DFT-LDA predicts that TiHf₂NbO₈ (Pmmm) has a length of lattice vector a of 3.082 Å, a cell parameter along the b axis of 6.652 Å, a c-axis lattice parameter of 6.721 Å, a density of 7.540 g/cc and an average nearest-neighbor distance of 2.002 Å.
DFT (PBE) predicts that lead zirconium oxide (PbZrO₃) (Amm2) ((001) plane strained biaxially by +1.2%) has a mean atomic volume of 15 Å3/atom. Experimentally, unstrained PbZrO3 (Amm2) has a volume of 14.36 Å³/atom (diffraction).
MACE-MPA-0 (machine-learned potential) predicts that KLaRu₂O₆ (Amm2) (+3.6% biaxial strain in (001), no Poisson relaxation) (remark: without LO-TO splitting) has a highest Γ-point phonon frequency of 472 cm-1.
MACE-MPA-0+D3(BJ) (machine-learned potential) gives ordered Cd₀.₆₂₅Zn₀.₃₇₅Te (Cm) a mean atomic volume of 33 Å3/atom.
BKS (force field) gives SiO2 (P6222) (-1.5% biaxial strain in the (11-20) plane) a strain energy of 4.440 meV/atom and a mean biaxial stress (tension positive) of -3.404 GPa.
DFT (PBEsol) gives cobalt monoaluminide (CoAl) (Pmm2) (-2.25% uniaxial strain parallel to [001]) a N(E) within ~0.2 eV of EF of 0.971 states/eV per atom, a spin polarisation in the vicinity of the Fermi level of -40.73 % and a largest atomic spin magnetic moment of 1.024 μB.
DFT (PBEsol) gives La2CoNi (R3m) a N(E) within ~0.2 eV of EF of 1.225 states/eV per atom.
DFT (PBEsol) predicts that Fe2PtNi5 (Pmm2) (+3% uniaxial strain along [001], other dimensions held) has a total magnetic moment per atom of 1.2 Bohr magnetons per atom.
DFT (PBE) predicts that HfVO₄ (Cmmm) (-1.5% uniaxial strain parallel to [001]) has a distance from hafnium to the furthest atom in its first coordination sphere of 2.106 Å and a strain averaged over the two transverse directions of 0.568 %.
DFT (PBE) predicts that a sheet of CrCl3 (+3% biaxial strain in its plane) has an ionisation energy of 6.8 eV.
PBEsol+U gives magnesium metatitanate (MgTiO₃) (R3̄) (at the lattice parameters of MnTiO₃) (remark: doubtful) a reciprocal of the direction-averaged inverse hole effective mass of 2.394 mₑ.
DFT-LDA predicts that Zn2SSe (P3m1) (-1.2% biaxial strain in the (0001) plane) has a strain energy of 2.886 meV/atom and a mean biaxial stress (tension positive) of -1.932 GPa.
RPBE gives NaYBi₆ (P4/mmm) (under an applied pressure of 4.5 GPa) a N(E) within ~0.2 eV of EF of 0.450 states/eV per atom.
DFT (PBEsol) predicts that ordered Ba₀.₅Sr₀.₅TiO₃ (Fm3̄m) ((111) plane strained biaxially by -3%) has a reciprocal of the direction-averaged inverse hole effective mass of 1.038 mₑ, a strain energy of 28.87 meV/atom and a mean biaxial stress (tension positive) of -12.83 GPa.
GW (G0W0@PBEsol) predicts that ordered W₀.₅Mo₀.₅Se₀.₅Te₁.₅ (P3m1) ((0001) plane strained biaxially by +1%) has a computed band-gap energy of 0.8 eV.
DFT (PBEsol) predicts that ordered Hf₀.₅Zr₀.₅SnSe₄ (C2) ((010) plane strained biaxially by -3%) has a conduction-band effective mass of 0.56 mₑ.
PET-OMat-S (machine-learned potential) gives ordered Cd₀.₇₅Hg₀.₂₅S₀.₂₅Te₀.₇₅ (Pmm2) a mean atomic volume of 34 Å3/atom.
GW (G0W0@PBE) predicts that titanium orthosilicate (TiSiO₄) (Cmmm) (at the lattice parameters of GeSiO₄) has a computed band-gap energy of 3.0 eV.
MACE-MPA-0 (machine-learned potential) gives In₂GaAs₃ (Cm) a compression modulus of 54 GPa.
optB88-vdW predicts that In4AlN5 (R-3m) has a conduction-band effective mass of 0.10 mₑ.
SevenNet-0 (machine-learned potential) gives InGaAlAs₃ (P3m1) a mean atomic volume of 26 Å3/atom.
PET-MAD-S 1.6+D3(BJ) (machine-learned potential) predicts that ordered Bi₂S₁.₅Te₁.₅ (C2/m) has an E_form of -0.4 eV atom⁻¹.
PET-MAD-S 1.6 (machine-learned potential) gives CuSn₄ (Ccce) (+3% biaxial strain in (010), no Poisson relaxation) (remark: doubtful) a strain energy of 18.08 meV/atom and a mean biaxial stress (tension positive) of 3.604 GPa.
DFT (PBEsol) gives δ′-niobium mononitride an E_form of -1.6 eV atom⁻¹. In experiments on NbN (phase not stated), the formation enthalpy is -59 kcal/mol, or -1.28 eV/atom (298 K).